Computed values

PET-OMAD-S (machine-learned potential) predicts that tetragonal CsO2 has a lowest optical phonon frequency at Γ (imaginary shown as negative) of 126.5 1/cm.

HSE06 gives a nanosheet of Mg2CaBr6 a computed band gap Eg of 5.89 eV.

LDA gives ZnCdSeTe (Pmm2, no. 25) (+2% (001) biaxial strain) a lattice parameter a of 4.281 Å, a b of 4.331 Å, a lattice parameter c of 5.845 Å, a density of 5.889 g/cm^3, an avg. NN distance rNN of 2.540 Å and a shortest bond length from Se to its first coordination sphere of 2.478 Å.

PBE gives InCdScO4 (Imma, no. 74) (-1.5% uniaxial deformation along [100]) a maximum distance from In to its first-shell neighbors of 2.237 Å and an average transverse strain of 0.463 %.

HSE06@PBE gives alpha-NaS (-1% (0001) biaxial strain) a computed lowest direct band-gap energy E_dir of 2.736 eV.

rev-vdW-DF2 predicts that InB7N8 (Cmm2, no. 35) (at 8 GPa) has a lattice parameter a of 5.298 Å, a b of 11.36 Å, a lattice parameter c of 4.554 Å, a density of 3.665 g/cm^3, an avg. NN distance rNN of 1.485 Å and a shortest bond length from In to its first coordination sphere of 1.857 Å.

PBEsol predicts that GaAlSc2Sb4 (P3m1, no. 156) has a density of 4.364 g/cm^3, an avg. NN distance rNN of 2.708 Å, a lattice parameter a of 4.422 Å, a lattice parameter c of 45.41 Å and an average of the 4 shortest interatomic distances from the Sb site of 2.754 Å.

GFN1-xTB (tight binding) predicts that rock-salt GaN has a compression modulus of 115 GPa. As measured, it has a bulk modulus of 208 GPa (NaCl type, high-pressure phase, equation-of-state fit, high-pressure X-ray diffraction).

LDA predicts that ordered NaCl0.5I0.5 (R-3m, no. 166) (keeping the Ag2ClI lattice) has a computed lowest direct band-gap energy E_dir of 3.350 eV.

HSE06 gives baddeleyite-type TiO2 (P21/c, no. 14) a computed lowest direct band-gap energy E_dir of 3.872 eV. In the lab, TiO2 (anatase, I41/amd) shows a smallest direct gap of 3.98 eV (experiment quoted from earlier work).

LDA gives gamma-TiAl (P4/mmm) (at 9 GPa) a computed band gap Eg of 0.00 eV. When TiAl (phase not stated) at ambient pressure is measured, the band gap is 0 eV (metallic, no gap).

HSE06@PBE predicts that GeSiO4 (P321) (-1.6% biaxial strain in the (0001) plane) has a computed band gap Eg of 5.93 eV.

PET-OMAD-S (machine-learned potential) predicts that a nanosheet of Sn3S5Se has an average two-dimensional elastic modulus E2D of 62.30 N/m.

PBEsol gives ZnCdGe2O6 (R3, no. 146) an electron effective mass m* of 0.21 m_e.

PBEsol predicts that In2AlAsSb2 (P3m1) (-0.8% biaxial strain in the (0001) plane) has a lattice parameter a of 4.378 Å, a lattice parameter c of 10.93 Å, a density of 5.264 g/cm^3, an avg. NN distance rNN of 2.672 Å, a shortest bond length from As to its first coordination sphere of 2.608 Å and a maximum distance from As to its first-shell neighbors of 2.645 Å.

PET-OMAD-S (machine-learned potential) predicts that R8 Ge has a speed of sound (shear waves, polycrystal) of 2.494 km s⁻¹ and a Debye temperature from elastic constants of 301.3 K. As measured, Ge (Fd-3m) has a transverse speed of sound of 3.18 km/s (298 K, quasi-isotropic). As measured, Ge (phase not stated) has a Debye temperature of 374 K (low temperature limit).